Simulation summary

| Formula | Space group | System | Method | Remark | Result | experimental value |
|---|---|---|---|---|---|---|
| ZrNi2As2 | I4/mmm, #139 | - | GGA-PBEsol | without LO-TO splitting | ω_max(Γ) 284 1/cm | - |
| Na2ScAsS4 | P2/m, #10 | - | GGA-PBEsol | - | transverse sound velocity vt of the polycrystalline aggregate 3.378 km/s; ΘD (elastic) 412.6 K | - |
| rutile GeO2 | P42/mnm | -1% biaxial strain in the (110) plane | rigid-ion Morse (force field) | - | mean atomic volume 9.3 Å³ per atom | unstrained GeO2 (P42/mnm): volume = 9.21 Å³/atom (diffraction) |
| TiAgInSn | Pmmm, #47 | cell parameters taken from ZrAgInSn | HSE06 | - | density of states within about 0.2 eV of the Fermi energy 0.411 states/eV per atom; ⟨vF⟩ 5.566 10⁵ m/s | - |
| CaPbCdO2ICl | Cm | - | HSE06 | - | theoretical smallest direct gap 4.145 eV | - |
| Li2BaBiP | I4mm, #107 | - | r²SCAN | - | ΔEf -0.85 eV/atom | - |
| ScSbCr2O6 | R3, #146 | - | PET-OMat-S (machine-learned potential) | not the ground state | elastic tensor component C44 87.15 GPa; Poisson's ratio (Voigt–Reuss–Hill average) 0.285; longitudinal wave velocity of the polycrystalline aggregate 6.801 km/s; transverse sound velocity vt of the polycrystalline aggregate 3.731 km/s; ΘD (elastic) 546.7 K | - |
| β-tungsten monocarbide | - | cell parameters taken from TiC | r²SCAN | - | average nearest-neighbor distance 2.164 angstrom; avg. NN distance at the W site (6 neighbors) 2.164 angstrom | - |
| Cd5STeSe3 | P1, #1 | - | BEEF-vdW | - | CBM effective mass 0.06 m0 | - |
| Sc4InGaN6 | P2/m, #10 | - | GGA-PBEsol | doubtful | low-frequency dielectric constant 53.7 | - |
| ordered Hg0.6Zn0.4Te | I-4m2, #119 | - | Stillinger-Weber (force field) | - | elastic tensor component C44 17.82 GPa; Poisson's ratio (Voigt–Reuss–Hill average) 0.343; longitudinal wave velocity of the polycrystalline aggregate 3.062 km/s; transverse sound velocity vt of the polycrystalline aggregate 1.495 km/s; ΘD (elastic) 158.4 K | - |
| BaZn2MgSi2O8 | P-3, #147 | - | LDA | - | ΔEf -2.91 eV/atom | - |
| Y2SiS | P4/mmm, #123 | - | LDA | - | elastic tensor component C13 22.76 GPa; elastic tensor component C33 235.2 GPa; elastic tensor component C44 42.61 GPa; Poisson's ratio (Voigt–Reuss–Hill average) 0.245; longitudinal wave velocity of the polycrystalline aggregate 6.006 km/s; transverse sound velocity vt of the polycrystalline aggregate 3.492 km/s | - |
| Na3LuBr6 | R3 | - | HSE06 | - | theoretical smallest direct gap 5.639 eV | - |
| BaInAu2Zn | I-4m2 | - | GGA-PBEsol | without LO-TO splitting | ω_max(Γ) 143 1/cm | - |
| BeZnPb2N4 | I-4, #82 | - | GGA-PBEsol | without LO-TO splitting | ω_max(Γ) 625 1/cm | - |